Task: estimate the BSE on r2SCAN result for NH3OF4 [P1].
Answer: linear dichroism of the N K edge 26.393 Mb and depth of the N K edge's first peak under the conduction band by the Bethe-Salpeter equation 8.5 eV

Measurements on Ba2ZrTiO6 (alloy, Pm-3m) find a band gap of 3.3 eV (diffuse reflectance).
Q: What does hybrid DFT (HSE06) give for Ba2ZrTiO6 [Amm2]?
A: The computed band gap is 4.33 eV.

Task: estimate the r2SCAN+rVV10 result for GaThN [Cmcm].
Answer: computed band gap 0.00 eV

Q: What does r2SCAN+rVV10 give for AuSn2P [R-3m]?
A: The width of the hyperbolic range of photon energy is 0.00 eV, the chroma C* is 2, the lightness L* is 88, the redness a* is 2, the yellowness b* is -1 and the least plasma energy over polarisations is 7.33 eV.

Q: What does r2SCAN+rVV10 give for YAgCdP2 [P3m1]?
A: The magnetic moment is 0.00 μB per atom.

Task: estimate the hybrid DFT (HSE06) result for Pd2SBr2 [I41/amd].
Answer: computed least direct gap 2.31 eV

Task: estimate the r2SCAN+D4 result for Li4SeBr2 [R3m].
Answer: volume 21.0 Å³ per atom

Q: What does HSE06+D3 give for Li2Ca2Se3 [R-3m]?
A: The computed band gap is 3.44 eV.

Task: estimate the r2SCAN+rVV10 result for RbCrSe [P4/nmm].
Answer: magnetic moment 0.00 μB per atom

Task: estimate the Boltzmann equation in r2SCAN result for AlVO4 [Cmcm] (temperature: 600).
Answer: mean lattice thermal conductivity in r2SCAN at 600 K 10.0 W/(m K), lattice thermal conductivity in its worst direction at 600 K by the Boltzmann equation in r2SCAN 9.07 W/(m K), ratio of the best direction's lattice thermal conductivity to the worst's at 600 K by the Boltzmann equation in r2SCAN 1.25, mean width of the phonons, as a share of their frequency, at 600 K by the Boltzmann equation in r2SCAN 2.4 % and share of the lattice thermal conductivity that is tunnelling between modes at 600 K by the Boltzmann equation in r2SCAN 7 %

Q: What does rev-vdW-DF2 give for NbOBr2 [Cm]?
A: The computed least direct gap is 0.95 eV.

Task: estimate the DFT (r2SCAN) result for Li2BiSb [P4/mmm].
Answer: least plasma energy over polarisations 4.97 eV, share of sunlight that a flat surface absorbs 21 %, plasmonic quality −ε1/ε2 at 250 nm 0.33, reflectance at 250 nm 44 %, transmittance of daylight through a film 10 nm thick 62 % and contrast of the reflectance between polarisations at 250 nm 12 points